When Hg incorporated on the Al sublattice (HgAl) (site 1 of 2) in trigonal Al2Ga3BAs6 in P3m1, trigonal (site fraction 1/6) is calculated with HSE06, the computed widest gap near the Fermi level is 0.493 eV and the computed gap between filled and empty levels is 0.000 eV.
When zircon-type VScO4 is calculated with HSE12, the computed widest gap near the Fermi level is 4.651 eV and the computed gap between filled and empty levels is 4.651 eV. As measured, it has an optical gap of 3.49 eV (77 K, lowest band of the luminescence excitation spectrum).
When Sc incorporated on the Y sublattice (ScY) in rhombohedral AlLuY2O6 in R-3, rhombohedral (site fraction 1/8) is calculated with DD-r2SCANH, the computed widest gap near the Fermi level is 7.055 eV and the computed gap between filled and empty levels is 7.055 eV.
We ran HSE06 on a substitutional Fe dopant (FeB) (6-fold site) in α-rhombohedral B (site fraction 1/48) and found that its computed widest gap near the Fermi level is 1.138 eV, its computed gap between filled and empty levels is 1.138 eV, its net spin moment of the cell is 1 μB and its largest spin moment on one atom is 0.849 μB. In the lab, undoped B (phase not stated) shows a band gap of 1.55 eV (298 K).
We ran LDA on ZnSiO3 in Ibam and found that its computed widest gap near the Fermi level is 3.375 eV and its computed gap between filled and empty levels is 3.375 eV.
We ran GFN1-xTB (tight binding) on Sb incorporated on the Si sublattice (SbSi) (site 6 of 14) in triclinic ordered Ge0.125Si0.875 in P1, triclinic (site fraction 1/28) and found that its computed widest gap near the Fermi level is 0.406 eV and its computed gap between filled and empty levels is 0.000 eV.
We ran PBEsol on a neutral Al-on-As antisite (site 1 of 5) in In2GaAl2As5 in Imm2 (30-atom cell) (remark: doubtful: the moment doesn't fit the electron count, so bands are partly filled on this k-mesh) and found that its computed widest gap near the Fermi level is 0.260 eV and its computed gap between filled and empty levels is 0.000 eV.
When a neutral In interstitial (In_{i}) in monoclinic In5KS8 in C2/m, monoclinic (supercell of 28 atoms) is calculated with HSE06, the computed widest gap near the Fermi level is 1.610 eV and the computed gap between filled and empty levels is 0.000 eV.